First-principles data

- Mn$_3$W$_2$Si (space group P6$_3$/mmc): DFT (PBE) lattice constant a 4.776 Å, lattice constant c 7.727 Å
- FeTi$_2$Hf$_8$Ge$_7$ (space group P$\bar{3}$1m): DFT (PBE) lattice constant a 8.172 Å, lattice constant c 5.554 Å
- ordered Si$_{0.5}$Sn$_{0.5}$ (space group Cm): DFT (PBE) lattice constant a 14.14 Å, lattice constant b 4.239 Å, lattice constant c 6.070 Å, density 4.433 g/cm³, mean distance to the nearest neighbour 2.509 Å, β of the conventional cell 114.9 °
- MnAlF5 (space group Cmcm), no spin: DFT (PBEsol) lattice constant a 3.469 Å, lattice constant b 9.742 Å, lattice constant c 9.199 Å, density 3.780 g/cm³, mean distance to the nearest neighbour 1.820 Å [observed: MnAlF5 (Ama2): density = 3.52 g/cm³ (pycnometry); MnAlF5 (Cmcm): a = 3.584, b = 9.854, c = 9.537 Å (diffraction, on the paper's own axes)]
- Ba4Mg3NiF16 (space group Cm): PBE+U lattice constant a 18.92 Å, lattice constant b 4.151 Å, lattice constant c 11.80 Å, β of the conventional cell 128.3 °
- Sn$_3$NiFeEr (space group I4/mmm): DFT (PBE) lattice constant a 4.469 Å, lattice constant c 25.59 Å
- Mg$_2$CaLi (space group P4/mmm): DFT (PBE) lattice constant a 3.614 Å, lattice constant c 7.909 Å, density 1.537 g/cm³, mean distance to the nearest neighbour 3.131 Å, shortest distance from Ca to its first shell of neighbours 3.472 Å, longest distance from Ca to its first shell of neighbours 3.955 Å
- In$_2$Co$_2$Sr$_4$O$_9$ (space group Fmmm): PBE+U lattice constant a 8.248 Å, lattice constant b 8.462 Å, lattice constant c 15.61 Å
- AgRb$_2$Sb (space group Cmcm), -0.8% (100) biaxial strain: DFT (PBEsol) lattice constant a 10.95 Å, lattice constant b 8.261 Å, lattice constant c 6.393 Å, density 4.600 g/cm³, mean distance to the nearest neighbour 3.192 Å, shortest distance from Ag to its first shell of neighbours 2.670 Å
- CrMnO4 (space group Cmmm): DFT (PBEsol) lattice constant a 6.207 Å, lattice constant b 6.215 Å, lattice constant c 2.852 Å, density 5.160 g/cm³, mean distance to the nearest neighbour 1.875 Å, shortest distance from O to its first shell of neighbours 1.874 Å
- inverse spinel Ga$_2$MgO$_4$ (space group Imma): DFT (PBE) lattice constant a 5.894 Å, lattice constant b 5.980 Å, lattice constant c 8.347 Å, density 5.142 g/cm³, mean distance to the nearest neighbour 1.934 Å, shortest distance from Ga to another atom 1.880 Å [observed: Ga2MgO4 (inverse spinel, Fd-3m): density = 5.33 g/cm³]
- rock-salt MgO: DFT (PBEsol) lattice constant a 4.210 Å, density 3.588 g/cm³, mean distance to the nearest neighbour 2.105 Å [observed: a = 4.212 Å (rocksalt, quoted experiment), density = 3.58 g/cm³ (Irtran 5)]
- Re$_2$MnBa$_4$O$_{12}$ (space group R$\bar{3}$m): PBE+U lattice constant a 5.806 Å, lattice constant c 28.20 Å
- Mg$_2$GeO$_2$S$_2$ (space group Cm), -1.2% (001) biaxial strain: DFT (PBEsol) lattice constant a 11.46 Å, lattice constant b 6.621 Å, lattice constant c 5.477 Å, density 3.476 g/cm³, mean distance to the nearest neighbour 2.006 Å, shortest distance from Mg to its first shell of neighbours 2.084 Å
- InSbSeTe$_2$, two-dimensional structure: DFT (PBE) lattice constant a 4.225 Å, mean distance to the nearest neighbour 2.949 Å, height between the outermost atoms 6.829 Å
- CoRh (space group P3m1), +2.4% (0001) biaxial strain: DFT (PBEsol) lattice constant a 2.665 Å, lattice constant c 8.145 Å, density 10.72 g/cm³, mean distance to the nearest neighbour 2.483 Å, shortest distance from Co to its first shell of neighbours 2.409 Å, longest distance from Co to its first shell of neighbours 2.665 Å